Simulation summary

cubic cobalt diselenide / DFT-PBE / volume per atom 16.7 A^3/atom; vs experimental value: volume = 16.76 Å³/atom (diffraction)
KAg<sub>2</sub>BS<sub>3</sub> in Pmmn, gap: HSE06, wavelength: 589, thickness: 500 / r2SCAN+rVV10 with independent particles and HSE06's gap, at long wavelengths / independent-particle refractive index in the long-wavelength limit 2.28 / long-wavelength birefringence in the independent-particle approximation 0.322
TiMo<sub>2</sub>N<sub>3</sub> in P-3m1 / DFT-PBE / net spin moment 0.00 μB/atom
KCo<sub>2</sub>Se<sub>2</sub> in I4/mmm, double counting: fixed, kelvin: 600 / PBEsol+DMFT at 600 K with a fixed double counting, paramagnetic / PM-state E<sub>gap</sub> (DMFT) 0.0 eV / DMFT mass renormalization 4.9 / DMFT Sommerfeld coefficient per mole of formula units 93.4 mJ/(mol K²) / largest dynamically screened local magnetic moment along a single axis in the paramagnetic phase (DMFT) 1.7 μB / max. local √⟨m_z²⟩ (DMFT) 1.95 μB
BaYCuSe<sub>3</sub> in Cmcm / DFT-HSE06 / volume per atom 26.0 A^3/atom
LuMgV2O6 in P21 / r2SCAN+U (remark: the magnetic order is undecided) / maximum local magnetic moment 1.40 μB / magnetization 0.34 T / E(lowest non-FM order) − E(FM) 0.0 meV per magnetic atom
YOCl (yttrium oxide chloride) in P2<sub>1</sub>3 / r2SCAN+rVV10 / density ρ 4.33 g/cm^3 / E<sub>compound</sub> − E<sub>competing</sub> phases 100 meV/atom / cohesion energy 6.24 eV/atom
TlCl2 in I-42m / DFT-HSE06 / computed band-gap energy 2.72 eV